Simulation summary

[r²SCAN+rVV10] orthorhombic PtSr2O2S2 [Imm2], external pressure of 3 GPa (remark: doubtful): N(E) within ~0.2 eV of E_F = 0.072 states/eV per atom
[PBEsol] hexagonal VMnC2 [P-6m2]: lowest zone-center optical phonon frequency (negative if imaginary) = 287.7 cm-1
[PBEsol] wurtzite aluminum phosphide [P6_3mc], under biaxial strain of +1% in the (0001) plane: lowest zone-center optical phonon frequency (negative if imaginary) = 100.4 cm-1, average high-frequency dielectric constant = 8.432 [experiment: unstrained AlP (F-43m): electronic permittivity 7.54]
[PBEsol] rhombohedral CdSnSbBi [R3m], under biaxial strain of +0.75% in the (0001) plane: a = 4.727 angstrom, unit cell dimension c = 22.28 angstrom, ρ_calc = 6.492 g cm⁻³, mean NN distance = 2.828 angstrom, minimum distance from Cd to its nearest neighbors = 2.755 angstrom, longest Cd–neighbour distance in the first coordination sphere = 3.013 angstrom